First-principles data

gallium sulfide GaS (space group #166) | r²SCAN+rVV10 | average volume per atom 22 Å³/atom [expt.: GaS (P63/mmc): volume = 21.57 Å³/atom (diffraction)]
Ca-Ag-Bi compound CaAgBi (space group #186) | r²SCAN+rVV10 | average volume per atom 26 Å³/atom
thallium sulfide Tl3S2 (space group #11) | r²SCAN+rVV10 | average volume per atom 29 Å³/atom
rubidium sodium aluminum oxide Rb2NaAlO3 (space group #2) | r²SCAN+rVV10 | average volume per atom 17 Å³/atom
SbSOF9 (space group #62) | r²SCAN+rVV10 | average volume per atom 15 Å³/atom
sulvanite Cu3VS4 (space group P-43m) | DFT (r2SCAN) | average volume per atom 19 Å³/atom [expt.: volume = 19.59 Å³/atom (diffraction)]
scandium nickel sulfide Sc2NiS (space group #63) | DFT (r2SCAN) | average volume per atom 17 Å³/atom
Ti-V-Pd compound Ti2VPd (space group #123) | DFT (r2SCAN) | average volume per atom 15 Å³/atom
Heusler ScPd2Sn (space group Fm-3m) | r²SCAN+rVV10 | average volume per atom 17 Å³/atom [expt.: volume = 17.19 Å³/atom (diffraction)]
cadmium zinc telluride Cd4ZnTe5 (space group #82) | r²SCAN+rVV10 | average volume per atom 33 Å³/atom
cerium nickel antimonide CeNiSb (space group #216) | DFT (r2SCAN) | average volume per atom 23 Å³/atom
Re-Ir-Be compound ReIrBe (space group #46), no spin | DFT (r2SCAN) | average volume per atom 12 Å³/atom
Tl2SnSb2Se6 (space group P-31m), no spin | r²SCAN+rVV10 | average volume per atom 29 Å³/atom
lead magnesium oxide PbMgO3 (space group #148) | DFT (r2SCAN) | average volume per atom 12 Å³/atom
RbNaZrS3 (space group C2/c) | r²SCAN+rVV10 | average volume per atom 27 Å³/atom
Ca2GaSbS5 (space group #62) | r²SCAN+rVV10 | average volume per atom 23 Å³/atom
Na2AlBO4 (space group #82) | DFT (r2SCAN) | average volume per atom 10 Å³/atom
Sr4Ti3Nb2O15 (space group R-3m) | hybrid DFT (HSE06) | average volume per atom 12 Å³/atom
BaZnOSe (space group #186) | r²SCAN+rVV10 | average volume per atom 23 Å³/atom
half-Heusler MnCoSb (space group #216) | DFT (r2SCAN) | average volume per atom 17 Å³/atom
potassium barium aluminum hydride KBaAlH6 (space group #216) | DFT (r2SCAN) | average volume per atom 14 Å³/atom
copper mercury bromide Cu2HgBr4 (space group #121) | r²SCAN+rVV10 | average volume per atom 26 Å³/atom
zinc manganese oxide ZnMnO3 (space group #148) | hybrid DFT (HSE06) | average volume per atom 10 Å³/atom
vanadium gallium carbide V3GaC (space group #63) | DFT (r2SCAN) | average volume per atom 12 Å³/atom